ordered W₀.₅Mo₀.₅SSe (space group No. 25) by MS-PBEl -> computed widest gap near the Fermi level 0.761 eV, computed gap between filled and empty levels 0.761 eV; vs experiment: W0.5Mo0.5SSe (alloy, P63/mmc): optical gap = 1.74 eV (nanostructure, UV-Vis absorbance)
ordered In₀.₂₅Al₀.₇₅P₀.₂₅As₀.₇₅ (space group No. 6), neutral vacant arsenic site (Va_As) (site 1 of 6), calculated in a cell of 32 atoms by HSE -> computed widest gap near the Fermi level 0.828 eV, computed gap between filled and empty levels 0.000 eV